BeCdGeTe4 (space group I-4) by r²SCAN => volume per atom 30.7 Å³/atom
Ca3MgCu2 (space group P4/mmm), +0.5% biaxial strain in the (100) plane by r²SCAN => volume per atom 25.2 Å³/atom
HfIr2Zn (space group Fm-3m) by r²SCAN => volume per atom 15.4 Å³/atom
ordered SnS1.25Se0.75 (space group Pm) by vdW-DF-C09 (remark: doubtful) => conduction-band effective mass 0.37 mₑ
TiTaNi (space group Fmmm) by AM05 => N(E) within ~0.2 eV of EF 1.065 states/eV per atom
Ti5TaAl2C4 (space group P3m1) by HSE06 => enthalpy of formation -0.92 eV atom⁻¹
ZrSn2S5Se (space group P3m1), +1.6% biaxial strain parallel to (0001) by sX-LDA => volume per atom 23.2 Å³/atom
KNaCdSn (space group F-43m) by MS2 => theoretical energy band gap 0.00 eV
Mg2HgGe (space group Fm-3m) by GGA-PBEsol => longitudinal sound velocity vl (polycrystalline) 3.489 km s⁻¹, transverse elastic wave velocity in the polycrystal 1.616 km s⁻¹, θD from elastic constants 200.5 K
Mg2Si (magnesium silicide) (space group Fm-3m), +2.4% [001] uniaxial strain, lateral dimensions fixed by r²SCAN (remark: without LO-TO splitting) => highest-frequency Γ mode without LO–TO splitting 272 cm⁻¹; vs measured: unstrained Mg2Si (Fm-3m): highest zone-centre phonon 266.9 cm⁻¹ (300 K, infrared-active TO mode)
LaCuSi (space group I-4m2) by vdW-DF2 => volume per atom 23.1 Å³/atom; vs measured: LaCuSi (P63/mmc): volume 21.41 Å³/atom (diffraction)
NaKSeO4 (space group I-4) by DSH => theoretical energy band gap 9.50 eV
LaY3O8 (space group Cm) by HSE06+BSE (remark: doubtful) => lowest direct exciton binding energy 1.722 eV, photon energy of the first optically allowed exciton resonance 3.610 eV, real part of the complex refractive index at 589 nm with excitonic effects 1.995
NaLaTi2O6 (sodium lanthanum titanate) (space group R3) by MS1 (remark: doubtful) => hole effective mass (harmonic mean over directions) 2.618 mₑ
Sr2Ca2AsS2Cl (space group Imm2) by OFR2 => hole effective mass (harmonic mean over directions) 0.498 mₑ
GeS (germanium monosulfide) (space group P3m1) by LDA => volume per atom 20.8 Å³/atom; vs measured: GeS (Pnma): volume 20.54 Å³/atom (diffraction)
AgNi2AlO4 (space group I-42m), on the lattice of AgZn2AlO4 by r²SCAN => maximum spin magnetic moment on a single atom 1.598 μB
AuCuAl (space group P3m1) by r²SCAN => N(E) within ~0.2 eV of EF 0.241 states/eV per atom, average Fermi velocity 10.67 10⁵ m/s, ħω_p (directional average) 7.785 eV, free-carrier plasma energy in the ab plane 8.114 eV, unscreened plasma frequency along c 7.081 eV, direction-averaged ρλ 9.737 10⁻¹⁶ Ω m²
V6CoSe2 (space group P-62m), fixed Ti6CoSe2 cell by GGA-PBEsol (remark: doubtful: two programs disagree under PBEsol) => maximum spin magnetic moment on a single atom 0.261 μB
Mg2SnGeN4 (space group Pmn21), -1.5% uniaxial strain along [100] by r²SCAN (remark: without LO-TO splitting) => highest-frequency Γ mode without LO–TO splitting 737 cm⁻¹
CaLa2Ga3 (space group P4/mmm) by r²SCAN => min. optical phonon freq. at Γ (imag. as negative) 56.72 cm⁻¹
ZrSe2 (space group P21/m), on the lattice of ZrS2 by HSE06 => theoretical energy band gap 0.81 eV; vs measured: unstrained ZrSe2 (P-3m1): band gap 1.12 eV (single crystal, optical absorption)
Hf3C2O (space group P-3m1) by GGA-PBEsol => elastic stiffness constant C33 376.1 GPa, elastic stiffness constant C44 131.1 GPa, ν_VRH 0.247, longitudinal sound velocity vl (polycrystalline) 5.570 km s⁻¹, transverse elastic wave velocity in the polycrystal 3.227 km s⁻¹, θD from elastic constants 464.1 K
TiAl3-type VPd3, -2% biaxial strain parallel to (001) by HISS (remark: doubtful) => strain energy 7.597 meV/atom, mean biaxial stress (tension positive) -3.698 GPa
B3As2Sb (space group Imm2), +1.2% biaxial strain parallel to (010) by PET-OMat-S (machine-learned potential) => lattice thermal conductivity (κxx + κyy + κzz)/3 at 300 K 217.3 W m-1 K-1, directionally averaged lattice thermal conductivity at 300 K without isotope scattering 256.8 W m-1 K-1
MgHfPd2 (space group P4/mmm) by GGA-PBEsol => volume per atom 17.1 Å³/atom
Ga3Al2N2P3 (space group R3m) by GGA-PBEsol (remark: doubtful: differences from other cells or methods may come from unequal k-meshes, smearings or other settings) => min. optical phonon freq. at Γ (imag. as negative) 55.59 cm⁻¹
VGaCo2 (space group P4/mmm) by LDA => min. optical phonon freq. at Γ (imag. as negative) 86.49 cm⁻¹
Li5PS (space group P4/mmm) by PET-MAD-S 1.6+D3(BJ) (machine-learned potential) => elastic stiffness constant C44 54.86 GPa, ν_VRH 0.130, longitudinal sound velocity vl (polycrystalline) 7.673 km s⁻¹, transverse elastic wave velocity in the polycrystal 5.006 km s⁻¹, θD from elastic constants 683.0 K
Ti2TaW5 (space group C2/m), +1.5% biaxial strain parallel to (001) by GGA-PBEsol => min. optical phonon freq. at Γ (imag. as negative) 125.5 cm⁻¹
Ag5Li (space group Pmmm) by LDA => volume per atom 15.7 Å³/atom
PdNi2Ga (space group P4/mmm) by LDA => volume per atom 11.8 Å³/atom